C1b AuMnSb by GGA-PBEsol (remark: not the ground state) → lowest optical phonon frequency at Γ (imaginary shown as negative) 129.5 cm^-1
HfSi<sub>2</sub>O<sub>6</sub> [C222] by LDA → calculated minimum direct energy gap 4.945 eV
Co<sub>2</sub>Rb<sub>2</sub>As<sub>2</sub>O<sub>7</sub> [Imm2] by r²SCAN → net magnetization 0.00 μB per atom
CdSnTe<sub>2</sub> [R-3m], at the lattice parameters of SnZnTe<sub>2</sub> by GGA-PBEsol → average nearest-neighbor distance ⟨d<sub>NN</sub>⟩ 2.958 Å, average distance from the Cd site to its 6 nearest neighbors 2.935 Å
hexagonal La<sub>2</sub>O<sub>2</sub>S, -1.2% equibiaxial strain in (10-10) by GGA-PBEsol → directionally averaged hole effective mass (harmonic mean) 1.540 m0, E(ε) − E(0) 3.230 meV per atom, average of the two in-plane principal stresses (tension taken as positive) -2.161 GPa
SnPbS<sub>2</sub>, two-dimensional crystal, under an in-plane biaxial strain of -0.75% by GGA-PBE → average nearest-neighbor distance ⟨d<sub>NN</sub>⟩ 2.642 Å, separation of the outermost nuclei along the surface normal 2.847 Å, minimum first-shell coordination distance d<sub>min</sub> of Sn 2.611 Å, maximum distance from Sn to its first-shell neighbors 2.774 Å
NbZrN<sub>2</sub> [Pmma] by LAK → calculated electronic band gap 0.00 eV
AlN [F-43m], +2.25% (111) biaxial strain, out-of-plane dimension fixed by GGA-PBEsol → static dielectric constant 9.0 [experimental value: AlN (F-43m): static permittivity = 8.07 (film, from the ellipsometric dielectric function)]
GaBNP [P-6m2], -1% biaxial strain in the (0001) plane by PET-OMat-S+D3(BJ) (machine-learned potential) → lowest optical phonon frequency at Γ (imaginary shown as negative) -48.44 cm^-1
MgAu2Al [P63/mmc], -3% uniaxial strain along [0001] by r²SCAN → σ<sub>uniaxial</sub> (tensile > 0) -5.473 GPa
Ag<sub>3</sub>IBr<sub>2</sub> [P-3m1] by PBE+D4 → lowest optical phonon frequency at Γ (imaginary shown as negative) 34.72 cm^-1
AlGa<sub>2</sub>YP<sub>4</sub> [Pm] by AM05 (remark: doubtful: it includes the strain energy of another functional's geometry) → formation enthalpy -0.48 eV per atom
In [I4/mmm] by r²SCAN → calculated electronic band gap 0.00 eV [experimental value: band gap = 0 eV (a metal, no gap)]
ZrSi<sub>4</sub>C<sub>3</sub>Ge<sub>2</sub> [R3m] by r2SCAN+rVV10 → electronic DOS in a window of about ±0.2 eV centered on the Fermi energy 0.291 states/eV per atom
ordered Hf<sub>0.25</sub>Zr<sub>0.75</sub>O<sub>2</sub> [R-3m] by r²SCAN → calculated minimum direct energy gap 4.216 eV
Cd<sub>5</sub>PbS<sub>2</sub>Se<sub>4</sub> [Cm], +0.75% [010] uniaxial strain by GLLB-SC → calculated minimum direct energy gap 2.134 eV